According to r2SCAN meta-GGA, NaNi2Se2 [P-3m1, #164] has a K_0 of 31 GPa.
At the r2SCAN+rVV10 level, MgTe [F-43m] shows a crystallographic density D_x of 3.77 g cm⁻³, an energy above the convex hull of competing phases of -494 meV atom⁻¹ and a cohesive energy of the solid of 3.18 eV per atom. Measurements on MgTe (phase not stated) find a cohesive energy of 571 kJ/mol (heats of formation). Measurements on MgTe (wurtzite, P63mc) find a density of 3.86 g/cm³ (calculated (X-ray) density).
At the r2SCAN+rVV10 level, chalcopyrite Sb2SiZn shows a volume per atom of 27 Å³ per atom.
At the r2SCAN meta-GGA level, the (100) facet of Mn3NZn antiperovskite shows a molecular NH3 adsorption energy (DFT, r2SCAN) of -0.90 eV.
At the an optimally tuned hybrid with spin-orbit coupling level, Nb2O15P4 [P21, #4] shows a computed band gap of 6.8 eV.
At the r2SCAN+rVV10 level, Cd8Hg7S8Se8W [P1, #1] shows a net magnetization of 0.0 Bohr magnetons per atom.
According to r2SCAN meta-GGA, BaMg6Si2 [P4/mmm, #123] has a formation energy per atom of -0.2 eV per atom.
At the HSE06 hybrid DFT level, CaLa2O6Ti [P21/c, #14] shows a formation energy per atom of -3.4 eV per atom.
At the r2SCAN+D4 level, I2Se2V [C2/m, #12] shows a crystallographic density D_x of 5.12 g cm⁻³ and an energy above the convex hull of competing phases of 49 meV atom⁻¹.
According to r2SCAN meta-GGA, KRh2Sn [P63/mmc] has a crystallographic density D_x of 5.59 g cm⁻³, an energy above the convex hull of competing phases of 235 meV atom⁻¹, a cohesive energy of the solid of 3.80 eV per atom and a N(E_F) of 0.79 per eV per atom.
According to r2SCAN meta-GGA, NSb3Zr5 [P63/mcm, #193] has a crystallographic density D_x of 7.82 g cm⁻³, an energy above the convex hull of competing phases of 30 meV atom⁻¹, a cohesive energy of the solid of 5.59 eV per atom and a N(E_F) of 0.63 per eV per atom.
At the HSEsol level, As7BiGa8 [F-43m, #216] shows a formation energy per atom of -0.4 eV per atom.
At the r2SCAN meta-GGA level, the (011) surface of Nb2C [Pnma] shows a WF of 3.8 eV.
At the r2SCAN+rVV10 level, the (111) surface of CsSH [I4/m] shows a surface energy per unit area of 0.3 J/m2.
According to r2SCAN+rVV10, Ba5V5O14 [Cm] has a maximum local moment m_max of 1.63 Bohr magnetons, a saturation magnetisation μ_0M_s of 0.03 T and an energy gain of the FM state over the most stable alternative spin configuration of -5 meV per magnetic atom.
According to HSE06 hybrid DFT, NaO3Ta [C2/m, #12] has a computed band gap of 5.3 eV. In experiments on NaO3Ta (perovskite), the band gap is 4.0 eV (approximate value).
At the r2SCAN meta-GGA level, trirutile F6LiV2 shows a formation energy per atom of -3.2 eV per atom.
At the r2SCAN+rVV10 level, O8Ta2VZn2 [C2/c, #15] shows a crystallographic density D_x of 7.67 g cm⁻³, an energy above the convex hull of competing phases of 41 meV atom⁻¹ and a cohesive energy of the solid of 6.23 eV per atom.
At the r2SCAN meta-GGA level, orthorhombic Y2Mo3O12 [Pbcn] shows a volume per atom of 21 Å³ per atom. In experiments on Y2Mo3O12 (P-421m), the volume is 16.54 Å³/atom (293 K, diffraction).
According to r2SCAN meta-GGA, the (010) facet of AlOZr3 [Cmcm, #63] (remark: on (010), next to Zr) has an energy barrier for H2 dissociation from the molecularly adsorbed state (r²SCAN) of 0.07 eV, an E_TS(H2 dissociation, r²SCAN) of -0.35 eV and a DFT-r2SCAN energy of side-by-side H2 dissociation products of -1.99 eV.
According to r2SCAN+rVV10, InO2Sc3 [Pmmn, #59] has a net magnetization of 0.0 Bohr magnetons per atom.
According to derived from HSE06, and from the study of self-trapping (r2SCAN, with the carrier's self-interaction removed), with any spin-orbit correction, CN6O2Rb [P-1, #2] has a computed band gap (including any spin-orbit correction) minus the self-trapped hole level depth of 2.96 eV.
At the r2SCAN meta-GGA level, the (10-14) surface of Cs2BaP2O6 [R-3m] shows a surface energy per unit area of 0.6 J/m2.
At the r2SCAN+rVV10 level, the (3-1-21) facet of C3Ca2K2O9 [R3, #146] (remark: perhaps lowered by a distortion) shows a surface energy per unit area of 0.8 J/m2.
According to r2SCAN meta-GGA, the (0001) facet of HoMgNi [P-62m, #189] (spin-unpolarized) has a surface energy per unit area of 1.2 J/m2.
According to rev-vdW-DF2, HgSe2Zn [R3m, #160] has a crystallographic density D_x of 6.68 g cm⁻³, an energy above the convex hull of competing phases of 38 meV atom⁻¹ and a N(E_F) of 0.01 per eV per atom.
According to r2SCAN meta-GGA, Ba2RuO5 [I4mm] has a net magnetization of 0.0 Bohr magnetons per atom.
According to r2SCAN+rVV10, the (21-31) surface of Ta6W [R-3] has a WF of 4.9 eV.
At the a hydrogen-like model (on r2SCAN's band mass) level, Zr on Bi's site in Bi2O2S [Pnnm] (remark: a hydrogen-like estimate) shows a HSE06 depth of the Zr donor level below the CBM of 0.00 eV.
At the RPBE level, the (100) facet of CuNi2O4 [Fd-3m, #227] (slab: large) shows a *NH3 adsorption energy ΔE from RPBE of -0.62 eV.
According to r2SCAN meta-GGA, BaSe3 [P-421m, #113] has a net magnetization of 0.0 Bohr magnetons per atom.
According to r2SCAN meta-GGA, LiCu3TiTe4 [P-43m] has a volume per atom of 25 Å³ per atom.